DFT-PBEsol gives zirconium oxide (Zr<sub>3</sub>O) (R-3c, #167) a lattice parameter a of 5.592 angstrom, a c of 15.45 angstrom, a ρ<sub>calc</sub> of 6.899 g/cm³ and a mean nearest-neighbour (NN) spacing of 2.248 angstrom. Measurements on it find a = 5.63, c = 15.592 Å (diffraction).